First-principles data

Calculations on CoCuAl2 (100) (Pmn2_1) (thickness t = 8.3 Å) with LDA yield a density of states within about 0.2 eV of the Fermi energy of 0.402 states/eV per atom.
Calculations on PtAu3 (010) (C2/m) (thickness t = 8.5 Å) with RPBE yield a work function Φ of 4.71 eV.
With LDA, we obtain for Sc substituting for Sn in SnSiGe2 (P3m1) (1 in 9) a unit-cell parameter a of 4.055 angstrom, a c lattice constant of 6.835 angstrom, a mean distance between the dopant and its 4 nearest neighbours of 2.586 angstrom and a relative change in volume per atom of 0.082 %.
With PET-OMat-S (machine-learned potential), we obtain for NiPdSi2 (100) (Pmn2_1) (thickness t = 10.2 Å) a γ_surf of 1.35 J/m².
With PBE, we obtain for zinc-blende Sn0.5Ge0.5 (110) (H-capped slab of thickness 8.8 Å) a calculated smallest valence-to-conduction band gap at the same k-point of 0.543 eV.
With MACE-MPA-0 (machine-learned potential), we obtain for CaInAlO4 (11-20) (R3m) (thickness t = 8.5 Å) a γ_surf of 0.64 J/m².
Calculations on FeNi4 (100) (C2/m) (thickness t = 7.2 Å) with optB88-vdW yield a calculated band gap of 0.00 eV.
With revTPSS, we obtain for a neutral As antisite on the P site (As_{P}) (next to 4 Al) in ordered In0.2Al0.8P0.6As0.4 (R3m) (pure-element reservoirs, 40-atom supercell) (remark: doubtful: it includes the strain energy of another functional's geometry) a formation enthalpy of 0.23 eV.
Calculations on the (11-20) surface of AgCrTe2 (R3m) (4.1 Å film) with r2SCAN yield a largest atomic spin magnetic moment of 3.317 μ_B.
Calculations on nickel monoxide (NiO) (Fm-3m) with PBEsol yield a unit-cell parameter a of 4.101 angstrom, a ρ of 7.194 g/cm3, an avg. NN distance r_NN of 2.050 angstrom and a minimum distance between any two atoms of 2.050 angstrom. In the lab, it shows a = 4.18 Å and a density of 6.67 g/cm³ (cubic, 298 K).
With r2SCAN, we obtain for Sc2InCu3O6 (C2/m) (remark: doubtful) a direction-averaged hole mass m_h (harmonic mean) of 2.541 m₀.
Calculations on 3R-gallium(II) selenide with rev-vdW-DF2 yield a calculated smallest valence-to-conduction band gap at the same k-point of 0.645 eV. In experiments on GaSe (R3m), the band gap is 2.1 eV (Photoluminescence).
With PBE, we obtain for the (11-20) facet of copper indium sulfide (CuInS2) (P6_3/mmc) (thickness t = 5.9 Å) an avg. NN distance r_NN of 2.273 angstrom, a film thickness measured between the outermost atomic centers of 4.075 angstrom and a minimum distance between any two atoms of 2.179 angstrom.
Calculations on Ag12In2GaSn (I4/mmm) with rSCAN (remark: doubtful: it includes the strain energy of another functional's geometry) yield a mixing energy relative to Ag6InSn and Ag6InGa in the P4/mmm structure of 4.327 meV/atom.
Calculations on D022 titanium trialuminide with BLYP (remark: doubtful: it includes the strain energy of another functional's geometry) yield an enthalpy of formation of -0.37 eV atom⁻¹. Experiment gives TiAl3 (I4/mmm) a formation enthalpy of -34 kcal/mol, or -0.369 eV/atom.
With PBE, we obtain for a neutral B interstitial defect (B_{i}) in Ti3MoN2 (Imm2) (30-atom simulation cell, -3% equibiaxial strain parallel to (001), a {001} plane of the underlying tetragonal lattice) a maximum host-atom displacement of 0.105 angstrom.
With r2SCAN, we obtain for ordered BiSbS1.5Te1.5 (010) (Cm) (thickness t = 8.3 Å) (remark: doubtful: it includes the strain energy of another functional's geometry) a γ_surf of 0.19 J/m².
Calculations on a neutral P vacancy (site 2 of 2) in Ga4P3As (Amm2) (32-atom cell) with WC (remark: doubtful) yield a net magnetic moment of the simulation cell (spin only) of 0.463 μ_B and a largest atomic spin magnetic moment of 0.114 μ_B.
With MACE-MPA-0 (machine-learned potential), we obtain for YCd4SbS4 (P4/mmm) a cell volume per atom of 25.7 Å³/atom.
With PBEsol, we obtain for a (110) film of CoFe (about 10 Å thick) a work function Φ of 5.02 eV.
With PBE, we obtain for a neutral Co-site vacancy (V_{Co}) in C15 HfCo2 (Fd-3m) (calculated in a cell of 24 atoms) a density of states within about 0.4 eV of the Fermi energy of 1.277 states/eV per atom, a DOS spin polarization near E_F of -31.65 %, a net magnetic moment of the simulation cell (spin only) of 8.939 μ_B and a largest atomic spin magnetic moment of 0.781 μ_B.
With LDA, we obtain for a sheet of PtS2 (P-3m1) (4 layers) a calculated band gap of 0.33 eV. Measurements on PtS2 (1T layered, P-3m1) find a band gap of 1.03 eV (few layers, film, 3.8 nm, 77 K, STS).
Calculations on Sn2GePb (11-20) (P3m1) (thickness t = 4.6 Å) with PBE yield a γ_surf of 0.35 J/m².
Calculations on Li3AgPCl (11-20) (R3m) (thickness t = 7.1 Å) with PBEsol yield an ionisation energy of 4.44 eV.
With PBEsol, we obtain for Hf2TiC3 (I4/mmm) a density of states within about 0.4 eV of the Fermi energy of 0.151 states/eV per atom.
Calculations on a (10-10) film of AuSn (about 8 Å thick, with silver in place of the outermost tin) with PBE yield a work function Φ of 4.41 eV.
Calculations on NbAsP (C2/m) with PBE yield a cell volume per atom of 17.3 Å³/atom.
With r2SCAN, we obtain for ordered Sc0.25Al0.75N (P3m1) a calculated band gap of 3.43 eV.
Calculations on K-site Cs (Cs_{K}) in KB3H3 (Fm-3m) (1 out of 8) with PBEsol yield a unit-cell parameter a of 8.815 angstrom, a mean distance between the dopant and its 24 nearest neighbours of 3.279 angstrom and a relative change in volume per atom of 3.909 %.
Calculations on the (111) facet of elemental silver (Ag) (thickness t = 4.8 Å) with PBE yield a density of states within about 0.2 eV of the Fermi energy of 0.303 states/eV per atom.
With optB88-vdW, we obtain for a sheet of BiSbSeTe2 (P2/m) (number of layers: 1) (remark: doubtful: it includes the strain energy of another functional's geometry) an enthalpy of formation of -0.19 eV atom⁻¹.
Calculations on a neutral Si antisite on the Ge site (Si_{Ge}) in GeSi5 (Imm2) (calculated in a cell of 30 atoms) with PBE yield a calculated width of the largest electronic gap close to E_F of 0.697 eV and a calculated electronic gap between occupied and empty levels of 0.697 eV.